compound & space group & functional & mean atomic volume [Å^3/atom] & measured \\
\hline
Zr7Zn & Cmm2 & DFT (PBEsol) & 21 & - \\
WTiC2 & R-3m & r2SCAN meta-GGA & 10 & - \\
CoThH6 & R-3m & r2SCAN meta-GGA & 8 & - \\
ThPo & Pm-3m & r2SCAN meta-GGA & 31 & - \\
CuPt2Ir4Li & P3m1 & r2SCAN meta-GGA & 14 & - \\
AuLa3 & Cmcm & r2SCAN meta-GGA & 32 & - \\
NH4InBr2 & P-42m & r2SCAN+rVV10 & 16 & - \\
AlB2-type ytterbium diboride & - & r2SCAN meta-GGA & 12 & volume 11.38 Å³/atom (diffraction) \\
rock-salt ZnO & Fm-3m & r2SCAN+U & 10 & ZnO (P63mc): volume 11.90 Å³/atom (293 K, diffraction) \\
LuScB2O6 & P2_1/c & r2SCAN meta-GGA & 11 & - \\
Mo3BaTe3 & P6_3/m & r2SCAN+rVV10 & 26 & - \\
6R-plumbous iodide & - & rev-vdW-DF2 & 43 & volume 41.84 Å³/atom (diffraction) \\
Ca3PbN & Pnma & r2SCAN+rVV10 & 24 & - \\
LiBaBi & Pnma & HSE06+D3 & 30 & - \\
caesium tin iodide & P4/mbm & r2SCAN meta-GGA & 48 & CsSnI3 (Pnma): volume 43.59 Å³/atom (300 K, diffraction) \\
Hg2Mg & Fddd & r2SCAN meta-GGA & 22 & Hg2Mg (I4/mmm): volume 21.60 Å³/atom (diffraction) \\
GaNaTeSe & Cc & r2SCAN meta-GGA & 30 & - \\
Lu2OBrCl5 & Cm & rev-vdW-DF2 & 27 & - \\
La2CaO3Te & C2/m & r2SCAN meta-GGA & 21 & - \\
Ag3TeSe3Cl & R3m & r2SCAN+rVV10 & 27 & - \\
PbCdO3 & Pm-3m & r2SCAN+rVV10 & 14 & - \\
TaNbS4 & P-3m1 & r2SCAN+rVV10 & 19 & - \\
Mo2Zn9Al3 & P-3m1 & r2SCAN meta-GGA & 16 & - \\
MgPbF6 & R-3 & r2SCAN+rVV10 & 13 & volume 13.88 Å³/atom (diffraction) \\
Hf5Te4 & I4/m & r2SCAN+rVV10 & 24 & - \\
PdK2H3 & P4/mmm & r2SCAN+rVV10 & 21 & - \\
AlPdY & Pnma & r2SCAN meta-GGA & 20 & - \\
Sn2CuTl3Se3S3 & P6_3 & r2SCAN meta-GGA & 25 & - \\
LuBa2SbS2 & I4/mmm & r2SCAN+rVV10 & 31 & - \\
Tl9Te7 & C2/m & r2SCAN+rVV10 & 32 & - \\
Ti4H3 & I-43d & r2SCAN meta-GGA & 11 & - \\
Mg4GeTe5 & I-4 & r2SCAN+rVV10 & 34 & - \\